First-principles data

HSE06 hybrid DFT predicts that Mg2ZnCdO4 (C2/m) has a computed bandgap of 3.5 eV.

r²SCAN+D3(BJ) predicts that triclinic C₁₆H₄F₁₀N₄ (P1̄) (under 2 GPa pressure) has a longest H bond length in the first coordination shell of 1.083 Å and a relative volume variation of -9.232 %.

r²SCAN+D3(BJ) predicts that triclinic C₄H₈N₁₀O₈ (P1̄) (under biaxial strain of +0.8% in the (010) plane) has a V/N of 10 Å³/atom. As measured, unstrained C4H8N10O8 (P-1) has a volume of 9.79 Å³/atom (296 K, diffraction).

DFT (PBEsol) predicts that rhombohedral ordered In₀.₆Al₀.₄P (R3m) ((112̄0) plane strained biaxially by -3%, remaining dimensions unchanged) has an electron effective mass m* of 0.38 m0.

HSE06 hybrid DFT gives LaPbBi2 (P4/mmm) a formation energy from the elements of -0.6 eV per atom.

PET-OMat-S (machine-learned potential) predicts that rhombohedral CsBiS₂ (R3m) has an elastic constant C44 of 16.60 GPa, a Poisson's ratio νH in the Hill approximation of 0.282, a longitudinal sound speed in the polycrystalline material of 3.326 km/s, a transverse elastic wave velocity in the polycrystal of 1.833 km/s and an elastic-constant Debye temperature TD of 193.0 K.

DFT (PBEsol) predicts that Ruddlesden-Popper Sr2TiO4 (I4/mmm) (+4.5% shear strain between [110] and [001]) (remark: doubtful) has a direction-averaged hole mass mh (harmonic mean) of 1.483 m0.

DFT (PBEsol) gives NaHg (Cmcm) (at 4 GPa) a V/N of 21 Å³/atom. In the lab, NaHg (Cmcm) at ambient pressure shows a volume of 25.26 Å³/atom (diffraction).

N12-SX predicts that Na2YScTe4 (P2/m) has a computed Eg^dir of 1.484 eV and a direction-averaged hole mass mh (harmonic mean) of 0.308 m0.

HSE06 hybrid DFT predicts that hexagonal Mg₂In₂O₅ (P6₃/mmc) has a computed Eg^dir of 3.148 eV, a direction-averaged hole mass mh (harmonic mean) of 3.139 m0 and a median of the optical transition energies of 9.868 eV.

HSE06 hybrid DFT predicts that rhombohedral CdGa₄P₄S (R3m) (under biaxial strain of +0.75% in the (101̄0) plane) has a V/N of 21 Å³/atom.

r2SCAN meta-GGA predicts that orthorhombic Mn₃Al₃SiGe₂ (Amm2) has a computed bandgap of 0.7 eV.

HSE12 predicts that IrNi6Ag (P4/mmm) has a computed bandgap of 0.0 eV.

B3PW91 predicts that La3NdTe4Cl4 (Fmm2) has a largest local magnetic moment (spin contribution) of 2.890 Bohr magnetons.

HSE06 hybrid DFT gives monoclinic UZn₂P₂O₁₀ (C2/m) a computed bandgap of 4.0 eV.

DFT (PBEsol) gives rhombohedral YPd₄Cu₂Si (R3̄m) (under biaxial strain of +0.75% in the (0001) plane) a V/N of 15 Å³/atom.